DFT results

MoYN3 (space group Pmc21, #26), (1 1 0) face, 12.1 Å thin film by HSE12s → E_vac − E_VBM 6.7 eV
SnGe2Si4 (space group C2), B substituting for Si (site 2 of 8), 1 in 16 by PBEsol → substitution energy E_sub 0.9 eV
C15 Co2Ti (space group Fd-3m, #227), Cr_{Co} defect, with 25% chromium by r2SCAN → density of states within about 0.4 eV of the Fermi energy 1.093 states/eV per atom
NbTiSi4 (space group C2/m, #12), (1 0 0) face, 20.4 Å thin film by HSE06 → density of states within about 0.2 eV of the Fermi energy 0.395 states/eV per atom
Zn2SrF6 (space group P-31m, #162), (11-20) face, 10.6 Å thin film by optB88-vdW → calculated minimum direct band gap 4.380 eV
copper chromium disulfide (space group R3m, #160) by WC → max. atomic spin moment m_s 2.966 μ_B; vs observed: ordered moment = 2.37 μB (for Cr, by neutron diffraction)
CuNi3 (space group R-3m, #166), (11-20) face, 7.4 Å thin film by HSE06 (remark: doubtful: it includes the strain energy of another functional's geometry) → surface energy γ 1.8 J/m2
Al2Pt2Ba (space group I4/mmm, #139), (1 0 0) face, 8.5 Å thin film by HSE06 → vacuum work function 3.3 eV
ordered SnS0.5Te0.5 (space group Pmc21, #26), Se_{Te} defect, 1 out of 8 by HISS+SOC → calculated largest energy gap near the Fermi level 0.775 eV, calculated E_gap (HOMO-LUMO) 0.775 eV
Pd3PtCa2Si4 (space group P-4m2, #115), Pt_{Pd}× defect (5-fold site), 40-atom host supercell, chemical potentials taken from the elemental phases by r²SCAN+SOC (remark: doubtful: it includes the strain energy of another functional's geometry) → defect formation enthalpy ΔH_f -0.8 eV
Ti2Pd2Au2InAl (space group P-4m2), neutral In-on-Pd antisite, 32-atom cell, from the pure elements by BEEF-vdW (remark: doubtful: it includes the strain energy of another functional's geometry) → defect formation enthalpy ΔH_f 2.1 eV
InZnZr2 (space group I4/mmm, #139), (1 0 0) face, 6.5 Å thin film by HSE06 → calculated band gap E_g 0.0 eV
NiBa3O4 (space group R-3c, #167), H_{O} defect (next to 1 Ni), 1 out of 16 by r²SCAN+rVV10 → total spin moment m_s of the cell 7 μ_B, max. atomic spin moment m_s 1.390 μ_B
CuLiHPS4 (space group P1, #1) by PBEsol → average ε_∞ 6.418, zero-frequency electronic refractive index (directional average) 2.533
AgCuCs4As2 (space group C2/m, #12) by vdW-DF2 → heat of formation -0.6 eV atom⁻¹
germanium(II) telluride, atomically thin sheet by PBEsol → a 4.615 Å, lattice parameter b 8.582 Å, thickness between the outermost atoms 3.432 Å
IrRuTaMg (space group F-43m, #216) by PBE0 → calculated largest energy gap near the Fermi level 1.090 eV, calculated E_gap (HOMO-LUMO) 1.090 eV
VTi2WO8 (space group Cmmm, #65), N_{O} defect (next to 2 Ti and 1 V), 1 out of 16 by vdW-DF-cx (remark: not the ground state) → density of states within about 0.4 eV of the Fermi energy 0.401 states/eV per atom, spin polarisation of the electronic states near the Fermi level 59.52 %, total spin moment m_s of the cell 4.976 μ_B, max. atomic spin moment m_s 1.892 μ_B
PdCo6Fe (space group P3m1, #156) by EAM (force field) → V/N 12 Å3/atom
ordered Cd0.2Hg0.8Te (space group Cm, #8), Ga_{Hg} defect (site 2 of 2), 1 out of 12 by GAM → calculated E_gap (HOMO-LUMO) 0.000 eV
In5N2PAs2 (space group R3m, #160), (11-20) face, 7.9 Å thin film by PET-OMAD-S (machine-learned potential) → surface energy γ 0.4 J/m2
GaIn5As6 (space group P3m1, #156), V_{As}× defect (site 3 of 6), 36-atom host supercell, chemical potentials taken from the elemental phases by LDA (remark: doubtful: it includes the strain energy of another functional's geometry) → defect formation enthalpy ΔH_f 2.5 eV
TlKCl2 (space group Fm-3m, #225), (1 1 0) face, 5.3 Å thin film by PBEsol → surface energy γ 0.2 J/m2
BaMg2AuAg (space group I4mm), (100) surface, 4.5 Å film by HSEsol → calculated band gap E_g 0.0 eV